Computed values

With DFT (PBEsol), we obtain for AuNiO<sub>2</sub> [R-3m, no. 166] an electronic DOS in a window of about ±0.4 eV centered on the Fermi energy of 0.551 states/eV per atom, a spin polarisation near the Fermi level of 48.30 % and a maximum atom-resolved spin moment of 0.671 μB.

With DFT-LDA, we obtain for Ca<sub>2</sub>Mn<sub>2</sub>SbAsH<sub>2</sub> [P4mm, no. 99] (periodic 1/1 multilayer) (remark: not the ground state) an electronic DOS in a window of about ±0.4 eV centered on the Fermi energy of 0.434 states/eV per atom, a spin polarisation near the Fermi level of -20.20 % and a maximum atom-resolved spin moment of 1.849 μB.

Calculations on Sc<sub>4</sub>Au<sub>2</sub>TlCd [P4/mmm, no. 123] (periodic 2/2 multilayer) with TM yield an electronic DOS in a window of about ±0.4 eV centered on the Fermi energy of 0.880 states/eV per atom.

Calculations on M'-YTaO<sub>4</sub> with BLYP (remark: doubtful: it includes the strain energy of another functional's geometry) yield a formation enthalpy of -3.57 eV/atom. In experiments on it, the formation enthalpy is -2067 kJ/mol, or -3.571 eV/atom (M' monoclinic, powder, 298 K, oxide melt solution calorimetry with literature oxide enthalpies).

With TASK, we obtain for D03 Fe<sub>3</sub>Al an electronic DOS in a window of about ±0.4 eV centered on the Fermi energy of 0.677 states/eV per atom, a spin polarisation near the Fermi level of -57.20 % and a maximum atom-resolved spin moment of 2.608 μB. Measurements on it find an ordered moment of 2.14 μB (ordered bcc, for Fe, Fe site with eight Fe neighbours).

Calculations on SrY2H8 [P4/mmm] with DFT (PBEsol) yield an atomic volume of 14.3 Å^3/atom.

Calculations on InBi [P2/m, no. 10] (periodic 3/3 multilayer) with SCAN+rVV10 (remark: doubtful) yield an electronic DOS in a window of about ±0.4 eV centered on the Fermi energy of 0.429 states/eV per atom.

With HSEsol, we obtain for ZrNbC [P-3m1, no. 164] (periodic 4/4 multilayer) an electronic DOS in a window of about ±0.4 eV centered on the Fermi energy of 0.425 states/eV per atom.

With PET-OMat-S (machine-learned potential), we obtain for Mg2Pd3Au3 [Pmm2] (1 + 1 superlattice) a formation enthalpy of -0.49 eV/atom.

Calculations on HfVSe4 [P-3m1] with rVV10+SOC yield an electronic DOS in a window of about ±0.4 eV centered on the Fermi energy of 0.503 states/eV per atom, a maximum atom-resolved spin moment of 1.281 μB and a highest atom-resolved orbital moment m<sub>L</sub> in absolute value of 0.021 μB.

Calculations on MgYAu2Zn2 [P-3m1] with SevenNet-l3i5 (machine-learned potential) yield a formation enthalpy of -0.57 eV/atom.

Calculations on Hf<sub>2</sub>Ru<sub>2</sub>SiGe [P-6m2, no. 187] (periodic 1/1 multilayer) with optB88-vdW yield a formation enthalpy of -0.55 eV/atom.

With DFT (PBEsol), we obtain for MnCoRu4Sb2 [P4/mmm] (1 + 1 superlattice) a ρ<sub>calc</sub> of 10.94 g cm⁻³, a mean distance to the closest neighbouring atom of 2.654 Å, a lattice parameter along the a axis of 4.286 Å, a length of lattice vector c of 6.296 Å, a Mn–neighbour distance averaged over the 8 closest atoms of 2.669 Å and a Co–neighbour distance averaged over the 8 closest atoms of 2.649 Å.

Calculations on TiCo<sub>2</sub>Pt [P4/mmm, no. 123] with r2SCAN meta-GGA (remark: doubtful) yield a magnetization M of 0.45 μB/atom.

With HSE06 hybrid DFT, we obtain for CuCrTe<sub>2</sub> [R-3m, no. 166] a maximum atom-resolved spin moment of 3.310 μB.

With r2SCAN+D3(BJ), we obtain for ZrSnPt<sub>2</sub>S<sub>2</sub>Se<sub>6</sub> [Pm, no. 6] (periodic 2/2 multilayer) an atomic volume of 22.9 Å^3/atom.